Benchmark for AuTeI (P21/c)

Volume
- expt.: 32.36 Å³/atom (diffraction)
- calculated, r2SCAN0: 34.96 Å³/atom
- calculated, DFT (r2SCAN): 35.1 Å³/atom
- calculated, BEEF-vdW: 37.55 Å³/atom
- calculated, vdW-DF2: 38.12 Å³/atom
- calculated, hybrid DFT (HSE06): 36.67 Å³/atom
- calculated, HSEsol: 33.27 Å³/atom
- calculated, revTPSS: 34.92 Å³/atom
- calculated, DFT (PBE): 37.7 Å³/atom
- calculated, HSE06+D3: 30.29 Å³/atom
- calculated, PBE0: 36.54 Å³/atom
- calculated, vdW-DF-cx: 31.65 Å³/atom
- calculated, DFT-LDA: 30.57 Å³/atom
- calculated, DFT (PBEsol): 32.68 Å³/atom
- calculated, SCAN: 34.12 Å³/atom

Band gap
- expt.: 0.9 eV (optical gap, approximate value, spectral reflectance)
- calculated, hybrid DFT (HSE06): 1.39 eV
- calculated, HSE06, corrected for spin-orbit coupling: 1.53 eV
- calculated, r2SCAN+D3: 1.08 eV
- calculated, HLE17, on the r2SCAN+rVV10 structure: 0.93 eV
- calculated, PBE+D3(BJ): 0.81 eV
- calculated, HSE06+D3: 1.22 eV
- calculated, DFT (PBE): 1.03 eV
- calculated, DFT-LDA: 0.70 eV
- calculated, DFT (r2SCAN): 1.15 eV
- calculated, r2SCAN+D4: 1.10 eV
- calculated, DFT (PBEsol): 0.90 eV
- calculated, mBJ, on the r2SCAN+rVV10 structure: 1.12 eV
- calculated, PBE0, on the r2SCAN+rVV10 structure: 2.00 eV
- calculated, PBE0: 2.26 eV